DFT results

ZrVC [R3m, No. 160] by SevenNet-l3i5 (machine-learned potential) (remark: without LO-TO splitting) -> highest zone-center phonon 603 cm⁻¹
VZn₃ [Pm3̄m, No. 221], at 4 GPa by PBEsol -> elastic constant C44 108.3 GPa, Poisson's ratio (Hill average) 0.274, longitudinal speed of sound in a polycrystal 5.770 km/s, transverse speed of sound in a polycrystal 3.220 km/s, elastic Debye temperature 454.2 K
AgNCO [R3m, No. 160], on the lattice of NaNCO by TASK -> electron effective mass 0.64 electron masses
Ta₃W₃Al₂ [R32, No. 155] by PBEsol (remark: doubtful) -> resistivity from phonons at 300 K (in the basal plane) 133.9 μΩ cm, resistivity from phonons at 300 K (along c) 115.4 μΩ cm, electron-phonon coupling constant λ 1.243, electrons' mean free path at 300 K 1.234 nm
WC-type NbN [P-6m2], +1% biaxial strain in the (11-20) plane by revPBE -> volume 11 Å³ per atom; vs observed: unstrained NbN (P-6m2): volume 10.44 Å³/atom (diffraction)
B2 MgLa by PBEsol -> density of states within about 0.2 eV of the Fermi level 1.014 states/eV per atom, mean Fermi velocity 3.728 10⁵ m/s, Drude plasma energy (mean over directions) 3.831 eV, resistivity times mean free path, ρλ (mean over directions) 14.30 10⁻¹⁶ Ω m²
rutile germanium dioxide [P4₂/mnm, No. 136], +3% biaxial strain in the (001) plane, other dimensions held by HSE03 -> calculated band gap 2.7 eV; vs observed: unstrained GeO2 (rutile, P42/mnm): band gap 4.68 eV (10 K, optical absorption)
hcp Hf [P63/mmc] by r2SCAN -> resistivity from phonons at 300 K (in the basal plane) 27.92 μΩ cm, resistivity from phonons at 300 K (along c) 26.55 μΩ cm, electron-phonon coupling constant λ 0.384, electrons' mean free path at 300 K 5.522 nm; vs observed: resistivity 32 μΩ cm (hexagonal, single crystal, in the basal plane, 273 K), resistivity 32.7 μΩ cm (hexagonal, single crystal, along c, 273 K), electron–phonon coupling constant 0.34 (by McMillan's formula)